Simulation summary

PBE predicts that CrTiZrN3 [Imm2] (-2% biaxial strain in the (001) plane) has a magnetic moment of 0.36 μB/atom.

PBE0@PBE predicts that PbGeS2 [#26] has a calculated smallest direct gap of 2.402 eV.

revTPSS predicts that Ge3Si11 [R3m] (-0.5% uniaxial strain along [0001]) has an atomic volume of 20.6 Å³/atom.

PBEsol gives ordered NiGe0.5Si0.5 [#11] (-2.4% uniaxial strain parallel to [100]) an atomic volume of 12.4 Å³/atom.

LDA gives vacancy-ordered double perovskite rubidium hexabromostannate an atomic volume of 29.9 Å³/atom.

rVV10 predicts that CdI2-type magnesium iodide (remark: without LO-TO splitting) has a highest optical phonon frequency at Γ of 248 cm-1.

LDA predicts that lanthanum hexaboride (LaB6) [#221] has an atomic volume of 9.8 Å³/atom. Experimentally, it has a volume of 10.26 Å³/atom (diffraction).

PBE gives Cs2Pb2Cl3I3 [#115] (under 1.5 GPa pressure) an a of 5.931 angstrom, a lattice parameter c of 12.01 angstrom, a density ρ of 4.588 g/cm^3, a mean distance to the closest neighbouring atom of 3.138 angstrom, a shortest center-to-vertex distance in the I coordination polyhedron of 3.016 angstrom and a longest I–neighbour distance in the first coordination sphere of 3.244 angstrom.

LDA gives Ge3C [#160] (under 8 GPa pressure) a calculated E_gap of 0.00 eV.

r2SCAN+rVV10 predicts that Al [Fm-3m] (started as I4/mmm) has an atomic volume of 15.8 Å³/atom. In experiments on Al (Fm-3m), the volume is 16.60 Å³/atom (diffraction).

LDA predicts that Pb5Ge2Si5 [#156] has an a of 3.820 angstrom, a lattice parameter c of 24.74 angstrom, a density ρ of 7.017 g/cm^3, a mean distance to the closest neighbouring atom of 2.584 angstrom, a shortest center-to-vertex distance in the Pb coordination polyhedron of 2.626 angstrom and a longest Pb–neighbour distance in the first coordination sphere of 3.280 angstrom.

PBE gives ordered Na2Se0.25S0.75 [#221] a compression modulus of 27 GPa.

PET-MAD-S 1.6 (machine-learned potential) predicts that In4AsN3 [P-43m] (+2.25% uniaxial strain along [111]) has a lowest zone-centre optic mode frequency (negative when imaginary) of 90.11 cm-1.

MACE-MPA-0 (machine-learned potential) gives ZrGeSi2O8 [C2] an atomic volume of 17.2 Å³/atom.

PBEsol gives a two-dimensional crystal of SbNbC2 (uniaxially strained in-plane by +2.4%, normal to a shortest lattice vector, remaining dimensions unchanged) (remark: doubtful) a CBM depth below vacuum of 5.03 eV.

GW (G₀W₀@LDA) gives WMoS4 [P-6m2] (+1.5% uniaxial strain along [0001], other dimensions held) a calculated E_gap of 1.43 eV. When unstrained WMoS4 (alloy, P63/mmc) is measured, the band gap is 1.4 eV (photoluminescence at ambient conditions).

PBEsol predicts that NbNF [#65] has a formation enthalpy of -1.51 eV per atom.

PBEsol predicts that HfZrGe2O8 [#82] has an atomic volume of 10.3 Å³/atom.

r2SCAN predicts that BaPbZr2O6 [#123] has a formation enthalpy of -3.13 eV per atom.

PET-OMat-S (machine-learned potential) predicts that ScTaMn4 [P-6m2] (+2.4% biaxial strain in the (0001) plane, other dimensions held) has a strain energy of 16.75 meV atom⁻¹ and a mean biaxial stress (tension positive) of 7.713 GPa.

revPBE+D3(BJ) gives AgLiO [P4/mmm] (at 2.5 GPa) an atomic volume of 11.2 Å³/atom.

r2SCAN predicts that cubic perovskite YRh3B has a density of states N(E) averaged over approximately EF ± 0.2 eV of 0.674 states/eV per atom, a Voigt–Reuss–Hill shear modulus of 93.06 GPa, a modulus of elasticity (Hill average) of 241.3 GPa, an elastic constant C11 of 371.9 GPa, an elastic constant C12 of 110.7 GPa and an elastic constant C44 of 73.98 GPa.

optB88-vdW predicts that CdGe2Br6 [#164] has a formation enthalpy of -1.00 eV per atom.

PBE predicts that rutile tantalum dioxide has an atomic volume of 12.0 Å³/atom. Measurements on TaO2 (I41/a) find a volume of 11.31 Å³/atom (diffraction).

MACE-MPA-0 (machine-learned potential) predicts that Co7Si4 [#187] has a formation enthalpy of -0.37 eV per atom.

PBE predicts that Ag2ZnO2 [#14] (+2% (100) biaxial strain, out-of-plane dimension fixed) has a mean distance to the closest neighbouring atom of 2.080 angstrom, a shortest center-to-vertex distance in the O coordination polyhedron of 1.982 angstrom and a longest O–neighbour distance in the first coordination sphere of 2.273 angstrom.

PBE gives ordered MoSe0.25Te1.75 [#156] (biaxial ε∥ = +1%, (0001) plane) a mh* (harmonic average over directions) of 1.313 m_e.

PBEsol predicts that InAlSb2 [P3m1] (remark: without LO-TO splitting) has a highest optical phonon frequency at Γ of 304 cm-1.

PBEsol gives ordered EuGa0.5Al1.5 [#166] an atomic volume of 20.6 Å³/atom.

rev-vdW-DF2 predicts that Si5C7 [#38] (under 1 GPa pressure) has a density of states N(E) averaged over approximately EF ± 0.4 eV of 0.240 states/eV per atom.

PBE predicts that rutile zinc fluoride [#136] (biaxial ε∥ = +2.4%, (001) plane) has a lowest zone-centre optic mode frequency (negative when imaginary) of 84.41 cm-1.

LDA gives K2Ca2AsBi [#99] (remark: without LO-TO splitting) a highest optical phonon frequency at Γ of 219 cm-1.